First-principles data

- SnGe7 (space group P-4m2, no. 115): HSE12 theoretical energy gap 0.54 eV [experiment: SnGe7 (alloy, Fd-3m): band gap 0.49 eV (film, 4 K, photoluminescence peak)]
- In5PAs2Sb2 (space group R3m): rev-vdW-DF2 theoretical energy gap 0.00 eV
- MgMn2P2 (space group P-3m1, no. 164): HSEsol theoretical energy gap 0.00 eV
- MnRh2Al3 (space group P4/mmm, no. 123), +1% biaxial strain in the (110) plane: r2SCAN+SOC theoretical energy gap 0.00 eV
- SrPbLaTaO6 (space group Cm, no. 8): DD-PBE0 theoretical energy gap 4.71 eV
- ZrPt2SSe5 (space group P3m1, no. 156), +0.75% uniaxial strain along [0001]: HSE06+D3(BJ) theoretical energy gap 0.00 eV
- Mg2AlNbO6 (space group Fm-3m): DD-PBE0 theoretical energy gap 3.56 eV
- SrPb3Se4 (space group Cmmm): DFT-r2SCAN theoretical energy gap 1.03 eV
- LiH3S2 (space group C2/m, no. 12): PBEsol+D3 theoretical energy gap 3.93 eV
- Ti6Al3CN2 (space group C2/m, no. 12): optB88-vdW theoretical energy gap 0.00 eV
- Cu2HfP2 (space group P-3m1, no. 164), at 2 GPa: DFT-HSE06 theoretical energy gap 0.00 eV
- In3GaSe2S2 (space group R3m, no. 160), -1% biaxial strain in the (0001) plane: HSE06+D3(BJ) theoretical energy gap 1.70 eV
- Ti2AlN MAX phase: r2SCAN-L theoretical energy gap 0.00 eV [experiment: band gap 0 eV (MAX phase, a metal, no gap)]
- HfGaSe (space group P4/nmm, no. 129): HSEsol+SOC theoretical energy gap 0.00 eV
- Al2In2N2PAs (space group P1, no. 1): DFT-HSE06 theoretical energy gap 1.52 eV
- TiAs (space group P63/mmc, no. 194), at 2.5 GPa: DFT (LDA) theoretical energy gap 0.00 eV